First-principles data

formula; space group; case; method; remark; average volume per atom [Å^3/atom]; measured
monoclinic Rb₂HSeI; P2₁/m; -; PET-OMAD-S+D3(BJ) (machine-learned potential); doubtful: it relaxed to a cell whose proportions differ from the given one's by over 8%; 32; -
BaLaZn2Si2; P-3m1; -1% biaxial strain in the (0001) plane; SevenNet-l3i5 (machine-learned potential); -; 24; -
Sr6ZrO8; Fm-3m; at 4 GPa; r2SCAN; -; 17; -
orthorhombic MgCaSrPAs; Cmc2₁; under 1 GPa; HSE06; -; 25; -
tetragonal AlZnRh₂; P4/mmm; -; HSE06; -; 13; -
tetragonal AlZr₂; I4/mcm; uniaxial strain ∥ [100]: +1.5%; HSE06; -; 21; -
cubic SnAu₂Mg; Fm3̄m; -; HISS+SOC; -; 19; -
trigonal AlIn₂NAs₂; P3m1; -; r2SCAN; -; 22; -
cubic ScLiC; F4̄3m; uniaxial strain ∥ [111]: -2%; SCAN; -; 12; -
hexagonal RbBrF₂; P6₃/mmc; (0001)-plane biaxial strain: -2%; LDA; -; 24; -
Ta3WMo2; P4/mmm; -; SCAN; -; 16; -
monoclinic Ni₄PdCo; P2/m; -; PBEsol; doubtful: it relaxed to a cell whose proportions differ from the given one's by over 8%; 11; -
Mn; R-3m; -1% biaxial strain in the (0001) plane; PBEsol; -; 10; unstrained Mn (I-43m): volume 12.20 Å³/atom (diffraction)
tetragonal Al₆Pt₄RhNi; I4/mmm; -; rev-vdW-DF2; -; 14; -
tetragonal TaZrScO₆; P4₂nm; (001)-plane biaxial strain: +1.2%; MACE-MPA-0+D3(BJ) (machine-learned potential); -; 13; -
monoclinic PbCuSr₂Te₄; P2/m; -; PBEsol; -; 32; -